Calculated properties

With hybrid DFT (HSE06), we obtain for monoclinic Cd3STe2 in No. 5 a volume of 28.3 Å³ per atom. Calculations on orthorhombic F6NO2P in No. 65 (external pressure of 0.5 GPa) with PBEsol+D3 (remark: doubtful: it relaxed to a cell whose proportions differ from the given one's by over 8%) yield a volume of 10.8 Å³ per atom. With DFT (LDA), we obtain for hexagonal S8V3W in No. 187 (remark: doubtful) a volume of 16.2 Å³ per atom. Calculations on rhombohedral Ga4HgP4S in No. 160 with PET-MAD-S 1.6 (machine-learned potential) yield a volume of 21.1 Å³ per atom. Calculations on rhombohedral Ge2SiSn in No. 160 (+1.5% (0001) biaxial strain) with SevenNet-l3i5 (machine-learned potential) yield a volume of 25.7 Å³ per atom. Calculations on tetragonal Cu3Ti in No. 123 with DFT (r2SCAN) yield a volume of 12.7 Å³ per atom. Calculations on orthorhombic Mg3S4Sr in No. 65 with DFT (r2SCAN) yield a volume of 20.0 Å³ per atom. With PET-OMat-S (machine-learned potential), we obtain for Fe3CuNi2Ge2 in Fmmm a volume of 11.9 Å³ per atom. Calculations on rhombohedral SSeZn2 in No. 160 (-1% (0001) biaxial strain) with optB88-vdW yield a volume of 21.8 Å³ per atom. With DFT-PBEsol, we obtain for tetragonal lithium indium oxide in No. 122 a volume of 12.8 Å³ per atom. Calculations on zinc-blende AlAs in F-43m (+1.5% biaxial strain in the (001) plane) with DFT (r2SCAN) yield a volume of 23.2 Å³ per atom. In experiments on unstrained AlAs (F-43m), the volume is 22.67 Å³/atom (diffraction). Calculations on tungstenite (tungsten disulfide) in No. 194 (under uniaxial strain of +2% in the [1-100] direction) with optB86b-vdW yield a volume of 18.2 Å³ per atom. Measurements on unstrained WS2 (P63/mmc) find a volume of 17.68 Å³/atom (diffraction). Calculations on tetragonal zinc aluminum selenide in No. 121 with DFT (LDA) yield a volume of 23.0 Å³ per atom. As measured, ZnAl2Se4 (I-4) has a volume of 23.58 Å³/atom (diffraction). Calculations on trigonal C2N2Nb3V in No. 156 with DFT (r2SCAN) yield a volume of 10.6 Å³ per atom. Calculations on orthorhombic NbW3 in No. 25 with hybrid DFT (HSE06) yield a volume of 16.5 Å³ per atom. Calculations on wurtzite boron phosphide in No. 186 (under uniaxial strain of -0.8% in the [0001] direction) with DFT-PBEsol yield a volume of 11.5 Å³ per atom. Measurements on unstrained BP (F-43m) find a volume of 11.68 Å³/atom (diffraction).